First-principles data

When a 2D form of 4H-SnS2 (4 monolayers) is calculated with rSCAN, the computed bandgap is 1.72 eV. As measured, bulk SnS2 (4-layer polytype, P63mc) has a band gap of 2.22 eV (optical absorption). When the (111) surface of Pd (Fm-3m) (9.0 Å film) is calculated with PET-OMat-S (machine-learned potential), the surface energy γ is 1.27 J m⁻². When Pd (fcc, Fm-3m) is measured, the mean surface energy is 2.1 J/m².